Calculated properties

## monoclinic Si$_{4}$Ti$_{3}$Zr (Pm), +1.5% equibiaxial strain in (001)
PET-OMat-S (machine-learned potential) results
volume per atom: 16.0 Å³ per atom

## trigonal MoNTi (P3m1)
DFT-LDA results
formation enthalpy: -1.29 eV/atom

## orthorhombic FeNi$_{3}$ (Pmmn)
SevenNet-l3i5 (machine-learned potential) results
volume per atom: 10.9 Å³ per atom
observed: FeNi3 (Pm-3m): volume 11.14 Å³/atom (diffraction)

## Au3AgSb (P2/m), on the lattice of Au3InSb
GGA-PBEsol results
theoretical band-gap energy: 0.00 eV

## trigonal Cd$_{2}$SSe (P3m1)
PBE+D3(BJ) results
theoretical smallest direct gap: 0.733 eV

## epsilon-FeSi, ε_[111] = +0.8%, uniaxial
GGA-PBEsol results
unit-cell parameter a: 4.413 Å
mass density: 6.489 g/cm³
average distance from each atom to its closest neighbor: 2.263 Å
shortest Fe–X distance (X in the first shell): 2.260 Å
largest Fe–ligand distance in the first coordination shell: 2.721 Å
mean ε$_{trans}$: -0.175 %
observed: unstrained FeSi (B20, P213): a = 4.49 Å (powder, mechanically alloyed, formed alongside B2 Fe(Al,Si)); unstrained FeSi (P213): density 6.1 g/cm³

## rhombohedral HgSbSe$_{2}$ (R$\bar{3}$m)
r2SCAN meta-GGA results
volume per atom: 25.9 Å³ per atom

## cubic I$_{3}$PbRb (Pm$\bar{3}$m), 2 GPa
DFT-LDA results
remark: without LO-TO splitting
highest phonon wavenumber at q = 0 (without LO–TO splitting): 136 cm-1

## tetragonal N$_{3}$NbTiZr (I4mm), +0.5% equibiaxial strain in (001)
GGA-PBE results
ε$_{⊥}$ (normal to the (001) plane): -0.217 %

## hexagonal Co$_{12}$La$_{2}$P$_{7}$ (P$\bar{6}$)
GGA-PBE results
maximum atom-resolved spin moment: 0.840 Bohr magnetons

## rhombohedral Au$_{3}$Be$_{3}$CdMn (R3)
PET-OMat-S (machine-learned potential) results
volume per atom: 14.5 Å³ per atom

## orthorhombic MgSiN2 (Pna21), -2% uniaxial strain along [100]
GGA-PBE results
largest N–ligand distance in the first coordination shell: 1.762 Å
mean ε$_{trans}$: 0.520 %

## monoclinic GeO$_{4}$Si (P2$_{1}$/c), +2.4% equibiaxial strain in (010)
rigid-ion Morse (force field) results
strain energy per atom: 17.30 meV per atom
mean in-plane stress (negative in compression): 12.60 GPa

## NiAs-type BiNi (P6$_{3}$/mmc), under uniaxial strain of +2% in the [0001] direction, other dimensions fixed
GGA-PBEsol results
lowest optical-branch frequency at the BZ center (negative for an imaginary mode): 93.07 cm-1

## orthorhombic Ni$_{3}$Pd (Cmmm), ε_[001] = +0.5%, uniaxial
MACE-MPA-0 (machine-learned potential) results
strain energy per atom: 0.205 meV per atom
stress along the uniaxial loading direction (positive for tension): 1.069 GPa

## hexagonal N$_{6}$Ta$_{5}$ (P6$_{3}$/mcm), ε_[11$\bar{2}$0] = +0.5%, uniaxial
GGA-PBE results
volume per atom: 11.2 Å³ per atom
observed: unstrained N6Ta5 (P63/mcm): volume 10.92 Å³/atom (diffraction)

## Y2FeSi3 (P63/mmc)
GGA-PBE results
magnetization M: 0.00 μB per atom

## ScInAl2N4 (P3m1)
r2SCAN meta-GGA results
volume per atom: 12.7 Å³ per atom

## monoclinic NbO$_{4}$Zr (Pc)
MACE-MPA-0 (machine-learned potential) results
formation enthalpy: -3.00 eV/atom

## HfPtSe4 (P21/m)
DFT-LDA results
volume per atom: 22.3 Å³ per atom

## monoclinic RhRu (C2/m), -0.8% equibiaxial strain in (100)
PET-MAD-S 1.6 (machine-learned potential) results
strain energy per atom: 3.414 meV per atom
mean in-plane stress (negative in compression): -5.050 GPa

## PdCuNiSn (F-43m), on the lattice of AgCuNiSn
LDA (VWN) results
magnetization M: 0.00 μB per atom

## Sc7AlN8 (C2/m)
PET-OMat-S (machine-learned potential) results
Hill-averaged shear modulus G$_{H}$: 146.2 GPa
Young's modulus (Voigt–Reuss–Hill average): 351.3 GPa

## MoSeTe, ultrathin sheet
vdW-DF results
remark: doubtful
electron affinity: 3.73 eV

## cubic CoNiRh$_{4}$S$_{8}$ (F$\bar{4}$3m)
r2SCAN meta-GGA results
remark: doubtful
magnetization M: 0.09 μB per atom

## hexagonal O$_{2}$Ti (P6$_{2}$22), -4.5% equibiaxial strain in (11$\bar{2}$0)
mBJ results
theoretical band-gap energy: 4.41 eV
observed: unstrained O2Ti (phase not stated): band gap 3.0 eV (298 K)

## monoclinic GaIn$_{2}$Sb$_{3}$ (Cc)
GGA-PBE results
remark: without LO-TO splitting
highest phonon wavenumber at q = 0 (without LO–TO splitting): 197 cm-1

## L10 NiPt (P4/mmm)
GGA-PBE results
magnetization M: 0.52 μB per atom
observed: NiPt (disordered, Fm-3m): saturation moment per atom 0.25 μB (disordered, vibrating sample magnetometer)

## GeSiCSn (P-4m2)
GGA-PBE results
volume per atom: 18.7 Å³ per atom

## orthorhombic Hf$_{2}$Si$_{4}$VZr (Pmmm), 12 GPa
r2SCAN meta-GGA results
theoretical band-gap energy: 0.00 eV

## tetragonal CdMgNi$_{4}$O$_{8}$ (I$\bar{4}$m2)
GGA-PBE results
volume per atom: 10.7 Å³ per atom

## HInO2 (Pmn21), +3% uniaxial strain along [001]
GGA-PBEsol results
strain energy per atom: 4.331 meV per atom
stress along the uniaxial loading direction (positive for tension): 4.836 GPa